Computed values

Compound; Symmetry; Method; Result; expt.
CaPd2Zn4; P42/mnm, No. 136; r2SCAN meta-GGA; net magnetization 0.0 Bohr magnetons per atom; -
Sr2Ta2O7; Cmc21, No. 36; HSE06 hybrid DFT; computed bandgap 4.5 eV; Sr2Ta2O7 (Cmcm): band gap 4.6 eV